Simulation summary

Within vdW-DF-C09, ordered K0.5Rb0.5H (space group P4/mmm) is found to have a bulk modulus B of 16 GPa.
Within DFT-PBE, ordered Ba0.5Sr0.5HfO3 (space group P4/mmm) is found to have a bulk modulus B of 157 GPa.
Within DFT-PBEsol, sulfur (space group Pm-3m) is found to have a bulk modulus B of 99 GPa. Measurements on S (Fddd) find a bulk modulus of 7.61 GPa (298 K).
ZrTaC (space group P3m1) was studied in SevenNet-l3i5 (machine-learned potential) (remark: doubtful: the cell is unstable against strain in DFT), where its bulk modulus B equals 179 GPa.
Within DFT-PBE, gold is found to have a bulk modulus B of 141 GPa. In the lab, it shows a bulk modulus of 173 GPa.
Pt4SiHf3 (space group Pm) was studied in PET-MAD-S 1.6 (machine-learned potential), where its bulk modulus B equals 164 GPa.
HfSi5N8 (space group Pm) was studied in GFN1-xTB (tight binding), where its bulk modulus B equals 163 GPa.
Within DFT (LDA), SC16 GaAs (space group Pa-3) is found to have a bulk modulus B of 74 GPa. In the lab, GaAs (cubic, F-43m) shows a bulk modulus of 75 GPa.
Within PET-OMAD-S (machine-learned potential), HfMoN2 (space group P-3m1) is found to have a bulk modulus B of 284 GPa.
Within DFT-PBE, Y2Si2O7 (space group P21/m) is found to have a bulk modulus B of 105 GPa. As measured, Y2Si2O7 (γ, P21/c) has a bulk modulus of 112 GPa (ceramic).
Within MACE-MPA-0 (machine-learned potential), In2AlBi3 (space group P3m1) is found to have a bulk modulus B of 34 GPa.
Within PET-OMat-S (machine-learned potential), W2IrPt (space group Pmm2) is found to have a bulk modulus B of 297 GPa.
Cu2CrO4 (space group C2/c) was studied in MACE-MPA-0 (machine-learned potential), where its bulk modulus B equals 148 GPa.
TiCuPtAl (space group P4mm) was studied in SevenNet-l3i5 (machine-learned potential), where its bulk modulus B equals 133 GPa.
ordered Hf0.75Zr0.25N (space group Pm-3m) was studied in DFT-PBEsol, where its bulk modulus B equals 288 GPa.
CrN (space group I4/mmm) was studied in DFT-PBEsol, where its bulk modulus B equals 270 GPa. In the lab, CrN (Pnma) shows a bulk modulus of 262 GPa (powder, 295 K, synchrotron XRD in a diamond-anvil cell).
PtPdNi2Ge4 (space group Pm) was studied in SevenNet-0 (machine-learned potential), where its bulk modulus B equals 135 GPa.
Within MACE-MPA-0 (machine-learned potential), Sr2Pd2Mg (space group C2/c) is found to have a bulk modulus B of 39 GPa.
MnAg (space group Pm-3m) was studied in DFT (r2SCAN) (remark: not the ground state), where its bulk modulus B equals 96 GPa.
ordered CdS0.5Se0.25Te0.25 (space group Pm) was studied in DFT-PBEsol, where its bulk modulus B equals 52 GPa.
Within SevenNet-0 (machine-learned potential), ordered Cd0.5Zn0.5In2O4 (space group F-43m) is found to have a bulk modulus B of 131 GPa.
Within PET-OMat-S (machine-learned potential), YGaAlN3 (space group P3m1) (remark: doubtful: the cell is unstable against strain in DFT) is found to have a bulk modulus B of 136 GPa.
Pb3SeTe2 (space group P-6m2) was studied in DFT-PBE, where its bulk modulus B equals 43 GPa.
ZrSiC2 (space group P63mc) was studied in PET-OMat-S (machine-learned potential), where its bulk modulus B equals 153 GPa.